DFT results

H12CrN4Cl2I (C2/m) by DFT (PBE) → largest local magnetic moment (spin contribution) 2.784 μB
titanium dioxide-II (Pbcn, no. 60), (001) face, 9.8 Å film by PBE+U → surface energy σ 1.22 J m-2 [experiment: TiO2 (rutile, P42/mnm): mean surface energy = 2.2 J/m² (surface enthalpy)]
Al4P2S3 (P-6m2), (11-20) surface, 11.3 Å film by DFT (PBE) → density of states within about 0.2 eV of the Fermi energy 0.165 states/eV per atom
Al2 As3 Ga1 (Imm2, no. 44), (010) face, 18.1 Å film by DFT (PBEsol) → nearest-neighbor distance averaged over all atoms 2.452 Å, film thickness measured between the outermost atomic centers 16.59 Å, minimum distance between any two atoms 2.430 Å
monoclinic aluminum niobate (C2/m, no. 12), (100) face, 5.8 Å film by DFT (PBEsol) → calculated band-gap energy 3.69 eV
MoOS (P4/nmm), sheet, 1 layer by PBE+D3(BJ) → density of states within about 0.2 eV of the Fermi energy 0.514 states/eV per atom
Bi3 Fe4 Sb1 Ta4 (P-43m, no. 215) by MACE-MPA-0 (machine-learned potential) → heat of formation 0.16 eV per atom
As2 Ga5 N1 P2 (Pm, no. 6) by DFT (PBE) → average nearest-neighbor distance around P (CN = 4) 2.392 Å, average nearest-neighbor distance around N (CN = 4) 2.132 Å
gamma-CuTi-type TiAg, (100) face, 10.1 Å film by DFT (PBEsol) → surface energy σ 1.84 J m-2
SnSi2Ge3 (Imm2), (010) surface, 6.1 Å film, hydrogen-capped by HSEsol → electron affinity χ 3.12 eV
Al4 Ni3 (C2/m, no. 12), (001) face, 13.6 Å film by AM05 (remark: doubtful: it includes the strain energy of another functional's geometry) → surface energy σ 1.75 J m-2
C1 N2 V3 (P-3m1, no. 164), (10-10) face, 5.1 Å film by DFT (PBE) → surface energy σ 2.02 J m-2
boron nitride (BN) (Fmm2, no. 42), isolated sheet, 1 layer by rev-vdW-DF2 → cleavage energy Ecl 0.34 J m-2
NiIrSi2 (Pmn21), (100) surface, 3.4 Å film by r2SCAN meta-GGA → nearest-neighbor distance averaged over all atoms 2.222 Å, film thickness measured between the outermost atomic centers 1.769 Å, minimum distance between any two atoms 2.200 Å
Cu5 Ni1 (C2/m, no. 12) by DFT (PBEsol) → cell parameter a 4.338 Å, lattice constant b 7.527 Å, lattice parameter c 4.333 Å, ρ_calc 9.350 g cm⁻³, nearest-neighbor distance averaged over all atoms 2.497 Å, ∠(a, c) of the conventional cell 109.1 °
Co1 F8 Mn2 Zn1 (P2/m, no. 10) by SevenNet-0 (machine-learned potential) → aggregate shear-wave velocity VS 2.566 km/s, θD from the mean sound velocity 365.6 K
rock-salt ZrN (Fm-3m), (001) surface, 6.9 Å film by DFT (PBE) → density of states within about 0.2 eV of the Fermi energy 0.323 states/eV per atom
wurtzite indium arsenide (P6_3mc, no. 186), point defect Ar_i^{0}, 36-atom cell by HSE06 hybrid DFT → calculated widest gap in the density of states around EF 0.559 eV, calculated gap between the highest occupied and lowest unoccupied levels 0.559 eV [experiment: InAs (wurtzite, P63mc): band gap = 0.48 eV (nanostructure, 10 K, polarized photocurrent spectroscopy)]
cubic Ag2O (Pn-3m) by PBEsol0 → calculated band-gap energy 1.81 eV [experiment: band gap = 1.2 eV (approximate value)]
Co4 Nb4 Pb3 Sn1 (P-43m, no. 215) by DFT (PBEsol) → G_VRH 70.97 GPa, VRH Young's modulus 186.0 GPa, maximum phonon frequency at Γ (simulation cell) 280.4 cm-1, ΔH_mix relative to NbCoSn (F-43m) and NbCoPb (F-43m) 0.745 meV atom⁻¹, ν (Hill average) 0.310, isotropic aggregate VP 4.936 km/s
Mo1 S3 Se1 Ta1 (P3m1, no. 156) by optB88-vdW → density of states within about 0.4 eV of the Fermi energy 0.385 states/eV per atom
S1 Se1 Sn1 (Cm, no. 8), isolated sheet, 1 layer by vdW-DF (remark: doubtful) → electron affinity χ 5.16 eV
K1 La1 O6 Ti2 (P4/mmm, no. 123), point defect Va_K^{0}, 40-atom cell by r2SCAN meta-GGA (remark: doubtful) → net spin magnetic moment per cell 0.333 μB, largest local magnetic moment (spin contribution) 0.029 μB
Pb1 Se2 Ta1 (P-6m2, no. 187) by DFT-LDA → heat of formation -0.71 eV per atom
GeHf5N8 (Pm) by DFT (PBE) (remark: doubtful: it includes the strain energy of another functional's geometry) → heat of formation -1.24 eV per atom
Bi1 Ga2 Sb1 Te6 (Pm, no. 6) by PBE+D3(BJ) → average layer-to-layer distance 10.78 Å
ordered Sn0.25Si0.25Ge0.5 (Pmn2_1, no. 31) by PBE+D3(BJ) (remark: doubtful: it includes the strain energy of another functional's geometry) → heat of formation 0.06 eV per atom
Nb2Cr2CN (P21/m) by r2SCAN meta-GGA → density of states within about 0.4 eV of the Fermi energy 0.427 states/eV per atom
ordered Ta0.5Nb0.5As0.5P0.5 (Imm2, no. 44), (010) face, 3.4 Å film by DFT (PBE) → ionization potential (IP) 4.85 eV
Bi1 O2 Y2 (I4/mmm, no. 139), point defect Va_O^{0}, 25-atom cell by DFT (PBE) → density of states within about 0.4 eV of the Fermi energy 0.235 states/eV per atom
ordered Mg0.25Cd0.25Zn0.5O (Amm2, no. 38), (010) face, 8.0 Å film by DFT (PBE) → E_vac − EF 4.99 eV
ordered Sc0.8In0.2N (I4/mmm, no. 139) by r2SCAN meta-GGA → V/N 11.7 Å3/atom